When Ba<sub>2</sub>CdP<sub>2</sub> (Ibam, #72) is calculated with PBEsol, the conduction-band effective mass is 0.41 m_e.

We ran PET-OMat-S (machine-learned potential) on the (100) facet of Mg<sub>2</sub>Pd<sub>3</sub>Pt (Cmmm, #65) (d<sub>slab</sub> = 6.0 Å) and found that its surface energy per unit area is 1.40 J m⁻².

We ran MACE-MPA-0 (machine-learned potential) on Al<sub>5</sub>Co<sub>4</sub>Pd (P4/mmm, #123) and found that its lowest Γ-point phonon frequency excluding acoustic modes (imaginary reported as negative) is 80.01 1/cm.

When the (100) facet of KMnSb (P4/nmm, #129) (d<sub>slab</sub> = 4.5 Å) is calculated with r2SCAN (remark: not the ground state), the magnetic moment per atom is 1.45 μB per atom.

When Fe<sub>2</sub>MnNi (P4mm, #99) is calculated with PBEsol (remark: doubtful), the N(E) within ~0.4 eV of E<sub>F</sub> is 1.240 states/eV per atom, the spin polarization ratio near the Fermi energy is 17.32 % and the largest on-site spin moment is 1.945 μ_B.

When a neutral Va<sub>Ni</sub> center (site 3 of 3) in Al<sub>2</sub>Ni<sub>5</sub>Zn (Cmmm, #65) (32-atom supercell) is calculated with r2SCAN, the N(E) within ~0.4 eV of E<sub>F</sub> is 0.445 states/eV per atom.

We ran optB88-vdW on a Cd<sub>Bi</sub> center in Bi<sub>2</sub>PdSn<sub>6</sub> (P31m, #157) (on 1 of 6 sublattice sites) and found that its N(E) within ~0.4 eV of E<sub>F</sub> is 0.436 states/eV per atom.

We ran HSE06 on the (110) facet of Al<sub>2</sub>InTi<sub>3</sub> (P4/mmm, #123) (d<sub>slab</sub> = 4.0 Å) and found that its electron work function is 4.00 eV.

When the (100) facet of Al<sub>3</sub>Ti<sub>2</sub> (I4/mmm, #139) (d<sub>slab</sub> = 7.0 Å) is calculated with PBEsol, the electron work function is 3.65 eV.

When a B<sub>C</sub> center (site 1 of 2) in C<sub>4</sub>O<sub>4</sub>Ru (Ibam, #72) (on 1 of 16 sublattice sites) is calculated with PBE0 (remark: doubtful), the total magnetization of the cell is 0.000 μ_B and the largest on-site spin moment is 0.000 μ_B.

We ran r2SCAN+SOC on the (001) facet of Cu<sub>4</sub>Pt (I4/m, #87) (d<sub>slab</sub> = 3.7 Å) and found that its surface energy per unit area is 1.80 J m⁻².

When PdCo2Ta4Se12 (C2/m) is calculated with HSE06+D3(BJ), the computed band gap is 0.18 eV.

When the (11-20) surface of Hf2ZrNbN4 (P-6m2) (4.6 Å film) is calculated with r2SCAN, the electron work function is 3.87 eV.

When a (11-20) film of BaLaAu4 (about 7 Å thick (on the ordered crystal's own axes)) is calculated with PBEsol (remark: doubtful), the N(E) within ~0.2 eV of E<sub>F</sub> is 0.519 states/eV per atom.

When a neutral Al vacancy (next to 11 Al and 4 Cu) in RuCu3Al8 (C222) (36-atom cell) is calculated with r2SCAN, the avg. 1NN radial relaxation around the defect (+ outward, − inward) is -0.007 angstrom and the maximum host-atom displacement Δr<sub>max</sub> is 0.124 angstrom.

We ran HSE12s on Al<sub>5</sub>Co<sub>2</sub>Ti (I4/mmm, #139) and found that its N(E) within ~0.4 eV of E<sub>F</sub> is 0.242 states/eV per atom.

When a neutral Va<sub>Pt</sub> center (site 4 of 4) in AgPt<sub>9</sub>Y<sub>2</sub> (P4/mmm, #123) (24-atom supercell) is calculated with HSE06, the N(E) within ~0.4 eV of E<sub>F</sub> is 0.596 states/eV per atom.

We ran r2SCAN+D3(BJ)-ATM on a Bi<sub>S</sub> center (site 2 of 3) in CuLa<sub>3</sub>S<sub>7</sub>Si (P6<sub>3</sub>, #173) (on 1 of 14 sublattice sites) and found that its total magnetization of the cell is 1 μ_B and its largest on-site spin moment is 0.226 μ_B.

When ordered Cs<sub>0.5</sub>Rb<sub>1.5</sub>KAs (P3m1, #156) is calculated with r2SCAN, the a-axis length is 5.905 angstrom and the cell parameter along the c axis is 11.06 angstrom.

When the (010) facet of Al<sub>6</sub>Ir<sub>5</sub>Rh (Cmmm, #65) (d<sub>slab</sub> = 6.3 Å) is calculated with r2SCAN+SOC (remark: doubtful), the N(E) within ~0.2 eV of E<sub>F</sub> is 0.382 states/eV per atom.

When the (001) facet of GeNbPt (Pnma, #62) (d<sub>slab</sub> = 3.7 Å) is calculated with TM, the computed band gap is 0.00 eV. Experiment gives bulk GeNbPt (Pnma) a band gap of 0 eV (metallic, no gap).

When a neutral Rb<sub>i</sub> center in ordered Cs<sub>0.5</sub>Rb<sub>0.5</sub>Li<sub>2</sub>Sb (Pmm2, #25) (32-atom supercell) is calculated with r2SCAN (remark: doubtful), the total magnetization of the cell is 0.000 μ_B and the largest on-site spin moment is 0.000 μ_B.

We ran r2SCAN on an As<sub>C</sub> center (site 4 of 7) in C<sub>7</sub>GeSi<sub>7</sub>Sn (R3m, #160) (3.57% As doping) and found that its N(E) within ~0.4 eV of E<sub>F</sub> is 0.093 states/eV per atom.

We ran PBEsol on the (110) facet of Ag<sub>2</sub>AlLa<sub>8</sub> (C2/m, #12) (d<sub>slab</sub> = 9.8 Å) and found that its surface energy per unit area is 0.96 J m⁻².